First-principles data

Q: What does r²SCAN+rVV10 give for P substituting for Te (next to 3 Sc) in Sc2GeSb2Te7 [P-3m1] (1 in 21)?
A: The lattice parameter along the a axis is 4.181 angstrom, the cell length c is 23.78 angstrom, the average of the 3 shortest interatomic distances from the doping site is 2.497 angstrom and the relative change in mean atomic volume is -2.615 %.

Task: estimate the GGA-PBEsol result for LaFeAl11 [P-1, No. 2].
Answer: average DOS within approximately ±0.4 eV of the Fermi level 0.468 states/eV per atom

Task: estimate the GGA-PBEsol result for a (11-20) slab of YZnAsO [R-3m, No. 166] (5.9-Å-thick slab).
Answer: ionization energy 4.3 eV

Task: estimate the EAM (force field) result for Co2PdNi4 [R-3m].
Answer: atomic volume 12 Å³ per atom

Task: estimate the r²SCAN result for the (110) surface of HgZnSSe [P2221] (16.3 Å film).
Answer: ionization energy 5.8 eV

Task: estimate the DFT-LDA result for a Ta-on-Mo substitution in A15 Mo3Ge (substituted fraction x = 1/24) (remark: doubtful: it includes the strain energy of another functional's geometry).
Answer: substitution energy -0.4 eV

Q: What does r²SCAN give for RbLiH2Br2Cl2 [C2, No. 5]?
A: The polycrystalline shear wave velocity is 1.536 km/s and the elastic-constant Debye temperature T_D is 173.8 K.

Task: estimate the r²SCAN+rVV10 result for TaCoTe5 [Cmcm, No. 63].
Answer: lattice parameter along the a axis 3.635 angstrom, lattice parameter b 13.13 angstrom, cell length c 15.28 angstrom, crystal density 7.998 g cm⁻³, mean nearest-neighbour (NN) spacing 2.600 angstrom and mean interlayer spacing ⟨d⟩ 6.565 angstrom

Task: estimate the DFT-LDA result for MnCoGe [P31m, No. 157].
Answer: average DOS within approximately ±0.4 eV of the Fermi level 0.620 states/eV per atom, spin polarization P close to the Fermi level -37.56 % and largest atomic spin magnetic moment 3.415 μB
Experiment gives MnCoGe (hexagonal Ni2In-type, P63/mmc) an ordered moment of 2.4 μB (for Mn, NMR).

Q: What does HSEsol give for the (10-10) surface of YNi4GaAl2 [R-3m] (4.6 Å film) (remark: doubtful: it includes the strain energy of another functional's geometry)?
A: The surface energy is 1.8 J m-2.

Task: estimate the HSE result for a Br-on-Te substitution (site 2 of 2) in NbWSe3Te [P3m1, No. 156] (substituted fraction x = 1/6) (remark: doubtful: it includes the strain energy of another functional's geometry).
Answer: substitution energy 0.4 eV

Task: estimate the GGA-PBEsol result for a thin (11-20)-oriented layer of V2IrC (slab thickness of about 7 Å, indexed in the ordered cell, Ir atoms nearest the surface replaced with Ru).
Answer: mean nearest-neighbour (NN) spacing 2.089 angstrom, distance between the outermost atomic planes 5.827 angstrom and substituent–host NN distance in the slab 2.383 angstrom

Q: What does r²SCAN give for LiNbRhIn [F-43m, No. 216]?
A: The G_H is 69.92 GPa, the VRH Young's modulus is 181.4 GPa, the stiffness matrix element C11 is 212.1 GPa, the stiffness matrix element C12 is 117.9 GPa, the stiffness matrix element C44 is 91.13 GPa and the Poisson's ratio (Hill) is 0.297.

Task: estimate the HSE result for LaPbO2Cl [P2_1/m, No. 11].
Answer: calculated band gap 4.2 eV

Q: What does GGA-PBEsol give for an O-on-N substitution (next to 1 Cr, 1 Ti and 4 W) in TiWCr2N2 [P4mm, No. 99] (substituted fraction x = 1/8)?
A: The average DOS within approximately ±0.4 eV of the Fermi level is 0.424 states/eV per atom.

Q: What does MACE-MPA-0+D3(BJ) (machine-learned potential) give for the neutral N self-interstitial in BaCeN2 [P6_3/mmc, No. 194] (32-atom supercell, elemental reference states)?
A: The ΔE_f is 0.3 eV.

Task: estimate the r²SCAN+rVV10 result for V3Te2 [I4/mmm, No. 139] (remark: doubtful: it includes the strain energy of another functional's geometry).
Answer: formation energy per atom -0.2 eV atom⁻¹

Q: What does AM05 give for a Tl-on-Sn substitution in Na2SnBr4 [Cmmm, No. 65] (substituted fraction x = 1/4) (remark: doubtful: the moment doesn't fit the electron count, so bands are partly filled on this k-mesh)?
A: The net magnetic moment of the simulation cell (spin only) is 0.791 μB and the largest atomic spin magnetic moment is 0.197 μB.

Q: What does HISS give for a neutral Se-on-Hg antisite defect (next to 4 Te) in Hg2ZnSeTe2 [P3m1, No. 156] (24-atom supercell)?
A: The calculated largest E_g near the Fermi energy is 0.514 eV, the calculated energy gap between occupied and unoccupied states is 0.514 eV, the net magnetic moment of the simulation cell (spin only) is 2 μB and the largest atomic spin magnetic moment is 0.672 μB.

Q: What does GGA-PBEsol give for Li5CaZn5Sn [Cm, No. 8]?
A: The crystal density is 4.244 g cm⁻³, the mean nearest-neighbour (NN) spacing is 2.664 angstrom, the lattice parameter along the a axis is 14.96 angstrom, the lattice parameter b is 4.451 angstrom, the cell length c is 6.846 angstrom and the β angle of the conventional unit cell is 116.7 degrees.

Task: estimate the GGA-PBEsol result for a (010) slab of barium metavanadate [P2_1/c, No. 14] (7.9-Å-thick slab).
Answer: calculated band gap 2.5 eV

Q: What does BEEF-vdW give for a neutral P-on-Al antisite defect (site 3 of 5) in InGaAl5P7 [R3m, No. 160] (42-atom supercell, elemental reference states) (remark: doubtful: it includes the strain energy of another functional's geometry)?
A: The ΔE_f is 3.2 eV.

Task: estimate the vdW-DF-cx result for the (010) surface of Ba3LaO4 [C2/m] (9.4 Å film).
Answer: calculated band gap 0.0 eV

Task: estimate the rVV10 result for a neutral Te-on-Se antisite defect (site 1 of 3) in Hf3S2Se3Te [Cm, No. 8] (27-atom supercell, elemental reference states).
Answer: ΔE_f 0.8 eV

Q: What does r²SCAN+rVV10 give for the (11-20) surface of La2FePdO6 [R-3] (11.3 Å film) (remark: not the ground state)?
A: The work function Φ is 4.9 eV.

Task: estimate the WC result for Ti2Mo3Si3 [C2/c, No. 15].
Answer: average DOS within approximately ±0.4 eV of the Fermi level 0.641 states/eV per atom

Task: estimate the rVV10 result for the neutral Sb vacancy in antimony monophosphide [P-1, No. 2] (P-rich case, periodic cell with 36 atoms) (remark: doubtful: the cells may differ in a second way, such as a distortion that only some of them made, so their differences needn't come from the stated change).
Answer: ΔE_f 0.7 eV

Task: estimate the WC result for CaPtAl2 [R3m, No. 160].
Answer: average DOS within approximately ±0.4 eV of the Fermi level 0.417 states/eV per atom

Q: What does optB88-vdW give for Rh3Mg2In [P4/mmm, No. 123]?
A: The calculated band gap is 0.0 eV.

Task: estimate the mBEEF result for Hg2Zn3SeTe4 [Cm, No. 8].
Answer: calculated energy gap between occupied and unoccupied states 0.030 eV

Task: estimate the GGA-PBEsol result for Ti4N4SO [Cm].
Answer: G_H 23.27 GPa, VRH Young's modulus 62.19 GPa, Γ-point frequency of the computational cell's topmost phonon branch 862.6 cm-1, Poisson's ratio (Hill) 0.337, longitudinal sound velocity v_l (polycrystalline) 5.649 km/s and polycrystalline shear wave velocity 2.804 km/s

Task: estimate the r²SCAN result for a thin (110)-oriented layer of ScAuAg (approximately 7 Å thick, with Cd on the outermost Ag sites).
Answer: work function Φ 4.3 eV